r2SCAN+rVV10 predicts that HfZr2Ti2N5 (Immm) has a density of states within about 0.4 eV of the Fermi level of 0.397 states/eV per atom.

HSE06 hybrid DFT gives the neutral Sc vacancy in ScYSb2 (P-3m1, no. 164) (36-atom host supercell) a density of states within about 0.4 eV of the Fermi level of 0.254 states/eV per atom.

HSE12s gives Ru2MnSb (Fm-3m, no. 225) a density of states within about 0.4 eV of the Fermi level of 0.316 states/eV per atom, a spin polarisation near the Fermi level of 45.55 % and a largest spin moment on one atom of 4.339 μB. In experiments on Ru2MnSb (Fm-3m), the ordered moment is 4.4 μB (for Mn, neutron diffraction).

OFR2 predicts that Sc on the Ca site in In3Ca (P63/mmc, no. 194) (on 1 of 6 sublattice sites) has a density of states within about 0.4 eV of the Fermi level of 0.496 states/eV per atom.